{"compound": "NdOBr", "space_group": "Cmme", "system": "+1.5% uniaxial strain along [100]", "method": "PBEsol", "volume [Å³/atom]": 20, "measured": "unstrained NdOBr (P4/nmm): volume = 20.49 Å³/atom (diffraction)"}